{"compound": "Cl5 La2 Na2 Sb1", "space_group": "I4/mmm, no. 139", "method": "r2SCAN", "calculated band gap [eV]": 0.24}
{"compound": "C5 Ge1 Sn4", "space_group": "R3m, no. 160", "method": "PBEsol", "volume [Å³ per atom]": 15.6}
{"compound": "O6 Sn1 Sr2 Ti1", "space_group": "I4/m, no. 87", "system": "-1.5% biaxial strain parallel to (100), zero out-of-plane strain", "method": "PBEsol", "energy relative to the unstrained cell [meV/atom]": 8.030, "mean in-plane stress, positive in tension [GPa]": -6.685}
{"compound": "Na6 Tl2 Zn1", "space_group": "C2/m, no. 12", "method": "PBEsol", "density [g/cm³]": 3.926, "mean distance to the nearest neighbour [Å]": 3.005, "lattice constant a [Å]": 9.400, "lattice constant b [Å]": 5.446, "lattice constant c [Å]": 10.63, "β of the conventional cell [°]": 108.0}
{"compound": "hexagonal molybdenum ditelluride", "system": "uniaxial [11-20] strain of +2%", "expt.": "unstrained MoTe2 (P63/mmc): band gap 1.0 eV (single crystal, resistivity versus temperature)", "method": "HSE06@PBE", "calculated band gap [eV]": 1.08}
{"compound": "stannite Cu2HgSiTe4", "method": "MACE-MPA-0+D3(BJ) (machine-learned potential)", "shear modulus (Hill average) [GPa]": 18.75, "Young's modulus (Hill average) [GPa]": 50.32, "elastic constant C11 [GPa]": 69.19, "elastic constant C12 [GPa]": 45.83, "elastic constant C13 [GPa]": 44.58, "elastic constant C33 [GPa]": 68.34}
{"compound": "Ba2 O6 Sn1 Ti1", "space_group": "Fm-3m, no. 225", "method": "PBE0", "calculated band gap [eV]": 4.98}
{"compound": "Ga2S3 (gallium(III) sulfide)", "space_group": "R-3c, no. 167", "system": "+2.4% isotropic strain within the (0001) plane", "expt.": "unstrained Ga2S3 (Cc): highest zone-centre phonon 411 cm⁻¹ (powder, infrared spectroscopy)", "method": "CHGNet 0.3.0 (machine-learned potential)", "remark": "without LO-TO splitting", "highest zone-center phonon frequency [cm⁻¹]": 300}
{"compound": "C1 Hf4 N3", "space_group": "C2/m, no. 12", "system": "relaxed from C2/m polymorph 1", "method": "PBE", "calculated band gap [eV]": 0.00}
{"compound": "AuBr", "system": "sheet, +6% uniaxial strain in its plane, at right angles to a shortest lattice vector, other dimensions held", "method": "PBEsol", "remark": "doubtful", "mean distance to the nearest neighbour [Å]": 2.474, "shortest distance from Br to its first shell of neighbours [Å]": 2.474, "longest distance from Br to its first shell of neighbours [Å]": 2.474}
{"compound": "PbSe", "system": "sheet, +1.2% biaxial strain in its plane", "method": "optB88-vdW", "ionization potential [eV]": 4.84}
{"compound": "Mo1 O12 W3", "space_group": "R-3, no. 148", "system": "+2% biaxial strain parallel to (11-20), zero out-of-plane strain", "method": "PBE", "mean distance to the nearest neighbour [Å]": 1.936, "shortest distance from O to its first shell of neighbours [Å]": 1.929, "longest distance from O to its first shell of neighbours [Å]": 1.956}
{"compound": "Ru2 Ti1 W1", "space_group": "P4/mmm, no. 123", "system": "in the TiNbRu2 lattice", "method": "PBEsol", "mean distance to the nearest neighbour [Å]": 2.650, "mean distance from the W site to its 14 nearest neighbours [Å]": 2.885}
{"compound": "Ag1 In1 Li2", "space_group": "F-43m, no. 216", "method": "PBEsol", "lowest optical phonon at the zone centre (negative if imaginary) [cm⁻¹]": 126.7}
{"compound": "B2 WMo", "system": "uniaxial strain ∥ [111]: -4.5%, transverse dimensions constant", "method": "EAM (force field)", "remark": "without LO-TO splitting", "highest zone-center phonon frequency [cm⁻¹]": 252}
{"compound": "ZrPt6Si6", "space_group": "P6/mmm", "method": "MACE-MPA-0 (machine-learned potential)", "lowest optical phonon at the zone centre (negative if imaginary) [cm⁻¹]": -134.6}